Calculated properties

## HgTe in F-43m
DFT-PBEsol results
remark: without LO-TO splitting
highest Γ-point phonon frequency: 111 cm^-1
lab value: HgTe (zinc blende, F-43m): highest zone-centre phonon = 116 cm⁻¹ (film, 1.5 K, resonant Raman scattering)

## PbSiCSn in P3m1
DFT-PBE results
V/N: 22.7 A^3/atom

## WTaS2Se2, free-standing 2D crystal
DFT (LDA) results
computed VBM–CBM gap: 0.00 eV

## ZrTaNb2N4 in R-3m, under 12 GPa
DFT-PBEsol results
V/N: 10.4 A^3/atom